DFT results

hexagonal lanthanum(III) oxide; DFT (PBEsol); atomic volume 15.9 Å³/atom; vs experimental value: La2O3 (Ia-3): volume = 18.62 Å³/atom (diffraction)
Cd3S2Se in R3m, #160; r2SCAN+SOC; atomic volume 26.5 Å³/atom
Pb2CdSnTe4 in R-3m, #166; HISS; atomic volume 32.0 Å³/atom
La4PSbAs2 in Cmmm, -0.75% biaxial strain in the (001) plane; CHGNet 0.3.0 (machine-learned potential); atomic volume 29.7 Å³/atom
MgScAlTe4 in I-4, #82, -1% uniaxial strain along [110]; hybrid DFT (HSE06); atomic volume 34.6 Å³/atom
ordered AlTe0.5Se0.5 in P3m1, #156; r2SCAN+D3(BJ); atomic volume 27.9 Å³/atom
SrCaIr2Al6 in Amm2, #38; DFT (PBEsol); atomic volume 19.8 Å³/atom
Hg3ZnSe4 in Amm2; PET-MAD-S 1.6 (machine-learned potential); atomic volume 27.9 Å³/atom
fcc argon, at 6 GPa; rVV10; atomic volume 24.0 Å³/atom
CsLaSTe in R3m, #160; DFT (PBEsol); atomic volume 36.2 Å³/atom
Al6C3N2 in R-3m, at 6 GPa; SCAN+rVV10; atomic volume 10.8 Å³/atom; vs experimental value: Al6C3N2 (R-3m) at ambient pressure: volume = 11.08 Å³/atom (diffraction)
LuCoNiAs2 in P4/nmm; SOGGA; atomic volume 14.8 Å³/atom